rock-salt InTe
functional: r2SCAN meta-GGA
volume: 30.1 Å³ per atom
lab value: volume 29.22 Å³/atom (diffraction)

cubic VFeNi6 (Fm-3m, cubic)
functional: PET-OMat-S (machine-learned potential)
volume: 11.1 Å³ per atom

orthorhombic GeBi2Se2Te2 (Pmm2, orthorhombic)
functional: PET-OMAD-S (machine-learned potential)
volume: 30.5 Å³ per atom

cubic CaLaNi2S6 (Fm-3m, cubic)
functional: PET-OMat-S (machine-learned potential)
volume: 18.7 Å³ per atom

monoclinic Sn2PtS5Se (Cm, monoclinic), (100) in-plane biaxial strain of +2%
functional: SevenNet-0+D3(BJ) (machine-learned potential)
volume: 21.4 Å³ per atom

tetragonal Sr2ScNbO6 (P4/mmm, tetragonal)
functional: DFT (PBEsol)
volume: 13.1 Å³ per atom

trigonal HfTi2TaN4 (P3m1, trigonal)
functional: PET-OMAD-S (machine-learned potential)
volume: 10.1 Å³ per atom

orthorhombic AlGaAs2 (Pmn21, orthorhombic)
functional: DFT (PBE)
volume: 24.1 Å³ per atom

rhombohedral ZrRuN2 (R-3m, rhombohedral)
functional: DFT (PBEsol)
volume: 10.3 Å³ per atom

monoclinic Ag2Cu3InSn2 (Pm, monoclinic), pressure: 1.5 GPa
functional: DFT (PBE)
volume: 18.3 Å³ per atom

rhombohedral Mn2ZrTiO6 (R3, rhombohedral), [1-100] axis strained uniaxially by +1.5%
functional: rigid-ion Morse (force field)
volume: 12.0 Å³ per atom

rhombohedral In6GaAs7 (R3m, rhombohedral)
functional: DFT (PBEsol)
volume: 27.5 Å³ per atom

trigonal Te (P3121), +0.75% biaxial strain in the (0001) plane
functional: PBEsol+D3
volume: 31.9 Å³ per atom
lab value: unstrained Te (P3121): volume 33.94 Å³/atom (diffraction)

TlIn3SbBi3 (Amm2), -1.5% biaxial strain in the (001) plane
functional: DFT (PBE)
volume: 30.6 Å³ per atom

bcc In
functional: PBEsol+D3(BJ)
volume: 24.2 Å³ per atom
lab value: In (I4/mmm): volume 26.02 Å³/atom (diffraction)

trigonal CoPt2Al (P3m1, trigonal), pressure: 10 GPa
functional: EAM (force field)
volume: 13.6 Å³ per atom

trigonal Ga2AlP3 (P3m1, trigonal)
functional: DFT (PBEsol)
volume: 20.2 Å³ per atom

HfSSe (P2/m)
functional: rev-vdW-DF2
volume: 23.6 Å³ per atom

trigonal La2YLuO6 (P3m1, trigonal), [0001] axis strained uniaxially by +1%
functional: MACE-MPA-0 (machine-learned potential)
volume: 15.1 Å³ per atom

open-framework Si (Si24) (Cmcm), -2.4% uniaxial strain along [010]
functional: Tersoff (force field)
volume: 21.8 Å³ per atom
lab value: unstrained Si (Fd-3m): volume 20.02 Å³/atom (298 K, diffraction)

HfWO5 (Pmn21), +0.5% biaxial strain in the (010) plane
functional: DFT-LDA
volume: 13.9 Å³ per atom

Mn2NiS2Se (P3m1), +1% biaxial strain in the (11-20) plane
functional: PET-OMat-S (machine-learned potential)
volume: 15.8 Å³ per atom

monoclinic MnFeCoNi (P2/m, monoclinic), (001) in-plane biaxial strain of -0.75%
functional: MACE-MPA-0 (machine-learned potential)
volume: 11.1 Å³ per atom

tetragonal Zr2PtNi (P4/mmm, tetragonal)
functional: PET-OMat-S (machine-learned potential)
volume: 17.7 Å³ per atom

Ni5CoSn2 (Amm2), at 5 GPa
functional: DFT (PBEsol)
volume: 12.1 Å³ per atom

monoclinic Sc2GaAl3N6 (C2/m, monoclinic)
functional: DFT (PBE)
volume: 9.8 Å³ per atom

rhombohedral Mo2CoNiSi2 (R-3m, rhombohedral), [11-20] axis strained uniaxially by -0.75%
functional: PET-OMat-S (machine-learned potential)
volume: 14.7 Å³ per atom

MgCuO2 (P4/nmm)
functional: rev-vdW-DF2
volume: 13.2 Å³ per atom

rhombohedral Cu6Hg3As4S12 (R3, rhombohedral)
functional: PET-MAD-S 1.6 (machine-learned potential)
volume: 20.5 Å³ per atom
lab value: volume 20.31 Å³/atom (diffraction)

rhombohedral AlBNAs (R3m, rhombohedral), pressure: 1 GPa
functional: r2SCAN+rVV10
volume: 12.6 Å³ per atom

orthorhombic Mg5Hg2SeTe6 (Imm2, orthorhombic)
functional: r2SCAN meta-GGA
volume: 33.1 Å³ per atom

monoclinic YScSi2O7 (C2/c, monoclinic), 33% unlike-species pairs, C2 ordering
functional: DFT (PBEsol)
volume: 12.3 Å³ per atom